Computed values

Formula	Symmetry	System	lab value	Theory	Result
Co2Ni2PtBe	P4/mmm	-	-	r²SCAN	E_form -0.15 eV atom⁻¹
rhombohedral LaLuAl2O6	R3	-	-	DD-r2SCANH with spin-orbit coupling	bandgap difference (lowest direct − fundamental, DD-r2SCANH) 0.02 eV
Li3U4O12	P312	-	-	r²SCAN	density ρ 7.86 g/cm^3; energy relative to competing phases 30 meV/atom; cohesive energy 6.38 eV atom⁻¹
rhombohedral LiNi2SbO6	R3	-	-	r²SCAN	density ρ 5.76 g/cm^3; energy relative to competing phases 65 meV/atom; cohesive energy 4.45 eV atom⁻¹
hexagonal NiPdGe	P-62m	-	-	r²SCAN	mean atomic volume 13.4 Å^3/atom
β-zinc metaphosphate	-	-	volume 13.17 Å³/atom (293 K, diffraction)	r2SCAN+rVV10	mean atomic volume 12.8 Å^3/atom
orthorhombic LaBiNi2O6	Pmc2_1	-	-	r2SCAN+U	density ρ 8.17 g/cm^3; energy relative to competing phases 46 meV/atom; DOS at the Fermi level 0.06 per eV per atom
tetragonal ZrCo2Ge2	I4/mmm	-	-	r²SCAN	density ρ 8.19 g/cm^3; energy relative to competing phases 47 meV/atom; cohesive energy 4.99 eV atom⁻¹
hexagonal NaLi2N	P6_3/mmc	-	-	HSE06	calculated E_g^dir 1.54 eV
orthorhombic ScPtGa4	Cmcm	-	-	r²SCAN	G 38.5 GPa; modulus of elasticity 103 GPa
rhombohedral TlLuO2	R-3m	-	-	HSE06+D3	magnetization M 0.00 Bohr magnetons per atom
tetragonal Ba2EuTaO6	I4/m	-	-	the free ion's multiplets	effective paramagnetic moment μ_eff of the isolated f-electron ion at 300 K 3.1 μ_B
Na7Sb6S13	R-3	-	-	r²SCAN	E_form -0.79 eV atom⁻¹
monoclinic Li3ScCl6	C2/m	-	-	HSE06	calculated E_g 5.36 eV
monoclinic Hf5V2O13	Cm	-	-	PBE	density ρ 7.28 g/cm^3; energy relative to competing phases 96 meV/atom; cohesive energy 7.24 eV atom⁻¹; DOS at the Fermi level 0.25 per eV per atom
TlLaCu2O4	P4/mmm	-	-	r2SCAN+rVV10	compression modulus 105 GPa
orthorhombic Co(ClO2)Cl2	Cmcm	-	-	r2SCAN+U	E_form -0.45 eV atom⁻¹
monoclinic nickel oxyhydroxide	C2/c	-	-	r2SCAN+U	magnetization M 0.25 Bohr magnetons per atom
orthorhombic NiBeB	Pnma	no spin	-	r²SCAN	E_form -0.04 eV atom⁻¹
monoclinic Tl3Fe3O3(AsO4)2	C2	-	-	r²SCAN	calculated E_g 1.71 eV
triclinic ordered RbAlSe1.5S0.5	P1	-	-	r2SCAN+rVV10	E_form -1.38 eV atom⁻¹
CoMnO2	Pmc21	-	-	r2SCAN+U	density ρ 4.80 g/cm^3; energy relative to competing phases 19 meV/atom
monoclinic Na3CuF4	Cm	-	-	HSE06	calculated E_g^dir 4.43 eV
corundum-type Mg4Ta2O9	-	-	-	DD-r2SCANH with spin-orbit coupling	calculated E_g 7.29 eV